Calculated properties

| Compound | Space group | System | Method | Remark | Result | measured |
|---|---|---|---|---|---|---|
| Mo1 O6 W1 | #25 | at p = 10 GPa | LDA | doubtful: the gap is so narrow that the bands may be crossed or inverted | theoretical electronic band gap 0.03 eV | - |
| Cu1 Ni1 | #187 | - | PBEsol | - | cell volume per atom 10.8 A^3/atom | - |
| O4 Ti1 W1 | #65 | [100]–[010] shear strain: +1.12% | r²SCAN | - | mean density of states in a window of roughly ±0.2 eV centred on E_F 0.578 states/eV per atom | - |
| Mo2 W1 | #164 | - | PBEsol | - | lattice constant a 2.975 angstrom; cell length c 12.44 angstrom; mass density 13.10 g/cm³; mean distance to the closest neighbouring atom 2.687 angstrom | - |
| O3 Si1 Zn1 | #155 | - | rSCAN | doubtful: it includes the strain energy of another functional's geometry | E_form -2.23 eV per atom | O3 Si1 Zn1 (phase not stated): formation enthalpy -1260 kJ/mol (298 K) |
| InGaP2 | Cm | - | PBEsol | - | cell volume per atom 22.6 A^3/atom | - |
| Al1 La1 O3 | #140 | -1.5% strain applied along the [001] axis | PET-MAD-S 1.6 (machine-learned potential) | without LO-TO splitting | highest Γ-point phonon frequency 788 cm-1 | - |
| Br4 Sn1 | #14 | - | HSE06@PBE | - | theoretical minimum direct band gap 3.690 eV | - |
| KMg7 | P-6m2 | - | PBEsol | - | mean density of states in a window of roughly ±0.2 eV centred on E_F 0.481 states/eV per atom | - |
| Al4 Mg1 O8 Zn1 | #216 | (001) in-plane biaxial strain of +1.2% | PBE | - | cell volume per atom 9.8 A^3/atom | - |
| N1 Sc1 | #225 | cell parameters taken from InN | SevenNet-l3i5 (machine-learned potential) | - | B_0 107 GPa | N1 Sc1 (Fm-3m): bulk modulus 221 GPa (powder, synchrotron XRD in a diamond anvil cell to 53.9 GPa) |
| Cl2 Cu1 F1 V1 | #12 | at p = 3 GPa | HSE06 | - | theoretical electronic band gap 3.02 eV | - |